Calculated properties

With HSE, we obtain for the (101) surface of BaCaSn (Pnma, no. 62) (BaSn termination above Ba, from the bulk band edges) an IP of 2.80 eV.
Experiment gives Sb2Se3 (orthorhombic, Pbnm setting, Pnma) an ionisation energy of 5.13 eV ((100) face, XPS valence band edge and secondary electron cut-off). With HSE, we obtain for the (001) surface of orthorhombic Sb2Se3 (Pnma, no. 62) (Se termination above Sb, from the bulk band edges) an IP of 5.30 eV.
Calculations on the (101) surface of BeAl2SiN4 (I-42m) (ending in half a plane of Be over N, from the bulk band edges) with HSE yield an IP of 7.00 eV.
Calculations on the (100) surface of Sc2Mo3O12 (Pbcn) (ending in O over O and MoO, from the bulk band edges) with HSE yield an IP of 9.34 eV.
With r²SCAN, we obtain for the (110) surface of ordered Mg0.5Zn0.5O (Pmc2_1, no. 26) (MgZnO2 termination above MgZnO2, from the bulk band edges) an IP of 6.00 eV.
With r2SCAN+U, we obtain for the (010) surface of CsVF4 (P2/c, no. 13) (Cs termination above Cs and 4 F, from the bulk band edges) an IP of 3.58 eV.
With r2SCAN+U, we obtain for the (0001) surface of NiSnTeO6 (P-31c, no. 163) (3 O termination above NiTe, from the bulk band edges) an IP of 9.28 eV.
Calculations on the (010) surface of AgMgNiF6 (C2/c, no. 15) (Mg termination above 2 F and NiF2, from the bulk band edges) with r2SCAN+U yield an IP of 6.85 eV.
With HSE, we obtain for the (001) surface of NiScON (P4/mmm) (ending in NiO over ScN, from the bulk band edges) an IP of 4.44 eV.
With r2SCAN+rVV10, we obtain for the (001) surface of ScPSe2S2 (P-1, no. 2) (S termination above Se, from the bulk band edges) an IP of 6.39 eV.
With HSE, we obtain for the (011) surface of post-perovskite MgGeO3 (Cmcm, no. 63) (O termination above O and O, from the bulk band edges) an IP of 9.48 eV.
Calculations on the (100) surface of Ba2P2S6 (P2_1/c, no. 14) (S termination above S and Ba, from the bulk band edges) with HSE yield an IP of 6.25 eV.
Calculations on the (210) surface of PtAsP (P2_13, no. 198) (As termination above a half layer of Pt and P, from the bulk band edges) with HSE yield an IP of 5.35 eV.
Calculations on the (213) surface of YPS4 (I4_1/acd, no. 142) (S (out of PS) termination above 2 S (out of Y2S2), S, 2 S, 2 Y (out of Y2S2), P (out of PS) and P3S3, from the bulk band edges) with r²SCAN yield an IP of 6.72 eV.
With HSE, we obtain for the (110) surface of CoSF (P2/m) (ending in F over S, from the bulk band edges) an IP of 6.13 eV.
With r²SCAN, we obtain for the (10-10) surface of YCo(CN)6 (P63/mmc) (ending in 2 N over Y, from the bulk band edges) an IP of 7.81 eV.
As measured, SiO2 (amorphous) has an ionisation energy of 9.4 eV. Calculations on the (10-10) surface of quartz (SiO2) (P3_221, no. 154) (Si termination above O, from the bulk band edges) with HSE yield an IP of 11.04 eV.
With r²SCAN, we obtain for the (10-10) surface of La3MnFeS7 (P6_3, no. 173) (a half layer of Mn termination above S, from the bulk band edges) an IP of 4.83 eV.
With r²SCAN, we obtain for the (11-1) surface of Be2Si2As3P (C2, no. 5) (SiAs termination above BeAs, from the bulk band edges) an IP of 5.46 eV.
Calculations on the (100) surface of Sr6TiO8 (Fm-3m) (ending in O over Sr4O2, from the bulk band edges) with r²SCAN yield an IP of 3.93 eV.
Calculations on the (110) surface of ZnAl2Se4 (I-4, no. 82) (a half layer of AlSe2 termination above ZnAlSe2, from the bulk band edges) with r²SCAN yield an IP of 6.94 eV.
With HSE, we obtain for the (010) surface of Ag5BiO4 (P2_1/c, no. 14) (a half layer of Ag termination above O, from the bulk band edges) an IP of 5.19 eV.
With HSE, we obtain for the (010) surface of BaCaGaF7 (P2/c, no. 13) (a half layer of F termination above 2 F, from the bulk band edges) an IP of 10.20 eV.
With HSE, we obtain for the (001) surface of Rb2AgAsS4 (P-1) (ending in Ag over 2 S, from the bulk band edges) an IP of 5.13 eV.